Simulation summary

| crystal | space group | system | functional | calculated band-gap energy [eV] | experimental value |
|---|---|---|---|---|---|
| ZnMgTe₂ | #122 | +1% biaxial strain in the (110) plane | HSEsol+SOC | 2.33 | - |
| PtGe₄S₂Se₃ | #160 | - | HSEsol | 0.00 | - |
| CaO₂ | #63 | - | DFT-HSE06 | 4.47 | - |
| MgSrBaAs₂ | #36 | - | DFT-PBEsol | 0.89 | - |
| BiLi₂NaBr₆ | #148 | +2.25% biaxial strain in the (0001) plane | TASK | 4.59 | - |
| double perovskite TaAlSr₂O₆ | - | -2.4% uniaxial strain along [001] | DFT-HSE06 | 5.17 | - |
| B2 AlRu | #221 | +1% biaxial strain in the (110) plane, other dimensions held | DFT-HSE06 | 0.00 | unstrained AlRu (Pm-3m): band gap 0 eV (metallic, no gap) |
| WPt | Pmma | - | sX-LDA | 0.00 | - |
| CdSi | #63 | - | BLYP | 0.00 | - |
| Al₂Ag₃La | #191 | - | DFT-HSE06 | 0.00 | - |
| rhombohedral CuLaO₃ | - | -1.5% biaxial strain in the (10-10) plane, other dimensions held | DFT-HSE06 | 0.00 | - |
| HfGeO₄ | #141 | on the lattice of HfSiO4 | DFT-PBEsol | 4.93 | - |
| SnZnSc₂O₆ | #146 | - | DFT (LDA) | 3.07 | - |
| SrCO₃ | #160 | -1% uniaxial strain along [1-100] | DFT-HSE06 | 6.26 | - |
| MgHg4Se4Te | I-4m2 | +3.6% biaxial strain in the (001) plane | DFT-HSE06 | 0.25 | - |
| TaWMo2N4 | Amm2 | - | DFT-HSE06 | 0.00 | - |
| SnPbTe₂ | #160 | +2.4% uniaxial strain along [1-100], other dimensions held | DFT-HSE06 | 0.76 | - |
| PtCsFrH₂ | #63 | - | DFT-HSE06 | 2.16 | - |
| tetragonal SrC2 | I4/mmm | -4.5% biaxial strain in the (001) plane | DFT-PBEsol | 1.00 | - |
| NaPbSb | F-43m | - | WC | 0.00 | - |
| anatase HfO2 | I41/amd | - | PBE0 | 6.85 | HfO2 (phase not stated): band gap 6.0 eV (gate dielectric) |
| Ti8CO | Fm-3m | - | DFT-r2SCAN | 0.00 | - |
| Al₂B₄AsP₅ | #8 | - | HISS | 1.26 | - |
| Ta₂GaTiC₄ | #10 | - | HSEsol | 0.00 | - |